DFT results

Task: estimate the r2SCAN+D3(BJ) result for monoclinic C26H12Br4FeO2S12 [C2/c] (+2% isotropic strain within the (001) plane).
Answer: lattice constant a 40.36 Å, lattice constant b 7.048 Å, lattice constant c 12.71 Å, density 2.141 g/cm³, mean distance to the nearest neighbour 1.402 Å and shortest distance from H to its first shell of neighbours 1.080 Å
Measurements on C26H12Br4FeO2S12 (C2/c) find a = 39.69, b = 7.01, c = 13.14 Å (296.1 K, X-ray diffraction, on the paper's own axes).